DFT results

## AlGaAs2 (space group Pm)
SevenNet-l3i5 (machine-learned potential) results
atomic volume: 24 Å³ per atom

## Nb₂ZrHf₂N₅ (space group Immm, #71)
PET-OMAD-S (machine-learned potential) results
atomic volume: 11 Å³ per atom

## ZrVN2 (space group Pmm2)
PET-OMat-S (machine-learned potential) results
atomic volume: 10 Å³ per atom

## ZnMgGeO₄ (space group I2₁2₁2₁, #24), -1.2% axial strain in the [010] direction
MACE-MPA-0 (machine-learned potential) results
atomic volume: 13 Å³ per atom

## WTi (space group Cmmm, #65), -1.5% axial strain in the [010] direction
r2SCAN meta-GGA results
atomic volume: 16 Å³ per atom

## Sn₂Pb₃Se₂Te₃ (space group I4mm, #107), -1.5% axial strain in the [110] direction
DFT (PBE) results
atomic volume: 32 Å³ per atom

## tetragonal Al₃Zr, P = 15 GPa
DFT (PBEsol) results
atomic volume: 15 Å³ per atom
observed: Al3Zr (I4/mmm) at ambient pressure: volume = 17.26 Å³/atom (diffraction)

## In₂GaSb₂Bi (space group Imm2, #44)
DFT (PBEsol) results
atomic volume: 34 Å³ per atom

## In2CTe (space group R3m), -2% biaxial strain in the (0001) plane
DFT (PBEsol) results
atomic volume: 24 Å³ per atom

## Li4NbO4 (space group I4/m), at 16 GPa
PET-OMAD-S (machine-learned potential) results
atomic volume: 9 Å³ per atom

## In4PAs2Sb (space group Amm2)
DFT-LDA results
atomic volume: 28 Å³ per atom

## SiGe (space group P21/m), +2.4% biaxial strain in the (001) plane
GFN1-xTB (tight binding) results
atomic volume: 24 Å³ per atom

## SnSi₂ (space group P3m1, #156)
CHGNet 0.3.0 (machine-learned potential) results
atomic volume: 25 Å³ per atom

## ordered Cd₀.₅Zn₀.₅Te (space group P4̄m2, #115), under biaxial strain of -1.2% in the (110) plane
r2SCAN meta-GGA results
atomic volume: 31 Å³ per atom

## GaZn₂AgO₄ (space group P2/m, #10), -1.2% axial strain in the [001] direction
DFT (PBEsol) results
atomic volume: 11 Å³ per atom

## InSbSeTe₂ (space group Imm2, #44)
rev-vdW-DF2 results
atomic volume: 30 Å³ per atom